DFT results

## CaPt2ZnSn (P4/nmm, no. 129)
AM05 results
volume: 19.7 Å³/atom

## hexagonal TiB2
PET-OMat-S (machine-learned potential) results
volume: 8.6 Å³/atom
expt.: volume = 8.59 Å³/atom (diffraction)

## Hf2TaTe6 (C2/m)
r2SCAN+D3(BJ)-ATM results
volume: 30.4 Å³/atom

## Y2Co5P2 (P4/mmm, no. 123), -1.5% (001) biaxial strain
PBEsol results
volume: 13.3 Å³/atom

## ZnCu7 (Fm-3m, no. 225)
BEEF-vdW results
volume: 12.6 Å³/atom

## CeCoSi2 (Cmcm, no. 63)
PBEsol results
volume: 16.2 Å³/atom

## AlGaPSb (Pm, no. 6)
MACE-MPA-0 (machine-learned potential) results
volume: 24.9 Å³/atom

## NbMoSe4 (Pmma, no. 51)
GFN1-xTB (tight binding) results
volume: 18.9 Å³/atom

## Sc4AsTeSeS (P2/m, no. 10)
MACE-MPA-0 (machine-learned potential) results
volume: 21.1 Å³/atom

## Ag2MgC2O6 (R-3, no. 148)
MACE-MPA-0 (machine-learned potential) results
volume: 11.7 Å³/atom

## Li2NbVS4 (P-6m2, no. 187)
LDA results
volume: 14.3 Å³/atom

## CaPdBN (P4/nmm, no. 129), +3% (110) biaxial strain
SevenNet-l3i5 (machine-learned potential) results
volume: 14.4 Å³/atom

## AlGa5N5As (P-6m2, no. 187)
r2SCAN+D3(BJ) results
volume: 14.1 Å³/atom

## In3GaAl2As6 (Cm, no. 8)
TPSS results
volume: 26.0 Å³/atom

## Mg2HfTiN4 (P1, no. 1)
PBEsol results
volume: 10.4 Å³/atom

## V2Ta3Nb2C7 (R3m, no. 160)
PET-OMAD-S (machine-learned potential) results
volume: 10.4 Å³/atom

## CS2 (Cmce, no. 64)
r2SCAN+D3(BJ) results
volume: 25.8 Å³/atom

## LaMnIrP2 (F222, no. 22)
PBEsol results
volume: 16.5 Å³/atom

## SrPbPI (Pmm2, no. 25)
rVV10 results
volume: 44.3 Å³/atom

## CdSnCu2O4 (Pmm2, no. 25)
PBEsol results
remark: doubtful
volume: 14.6 Å³/atom

## Li2ZnGeSe4 (I-42m)
HSE06 results
volume: 23.1 Å³/atom
expt.: Li2ZnGeSe4 (Pc): volume = 23.15 Å³/atom (296 K, diffraction)

## Ru (R-3m, no. 166)
r²SCAN results
volume: 13.6 Å³/atom
expt.: Ru (P63/mmc): volume = 13.57 Å³/atom (diffraction)

## Pt6Mn5Fe (C2/m)
PBEsol results
remark: not the ground state
volume: 14.2 Å³/atom

## Cd2Ge3 (C2/m, no. 12)
r²SCAN results
volume: 20.9 Å³/atom

## TaIr (Cmcm, no. 63)
HSE06 results
volume: 16.4 Å³/atom
expt.: TaIr (Pmma): volume = 15.47 Å³/atom (diffraction)

## C12H4Cl4S4 (P21/c, no. 14), pressurized to 2 GPa
r2SCAN+D3(BJ)-ATM results
volume: 13.2 Å³/atom
expt.: C12H4Cl4S4 (P21/c) at ambient pressure: volume = 14.94 Å³/atom (123 K, diffraction)

## Co2Cu7 (P-31m, no. 162)
EAM (force field) results
volume: 11.7 Å³/atom

## YMn2Co2 (I4/mmm, no. 139), -1% (110) biaxial strain
r²SCAN results
remark: doubtful
volume: 15.4 Å³/atom

## TiCu4Cd (F-43m, no. 216)
MACE-MPA-0 (machine-learned potential) results
volume: 14.0 Å³/atom

## Ba2Pd2SeS3 (P-1, no. 2)
r²SCAN results
volume: 26.6 Å³/atom

## Zr3Ni4 (I4/mmm)
MACE-MPA-0 (machine-learned potential) results
volume: 15.9 Å³/atom

## COS (R3m)
HSE06+D3 results
volume: 22.9 Å³/atom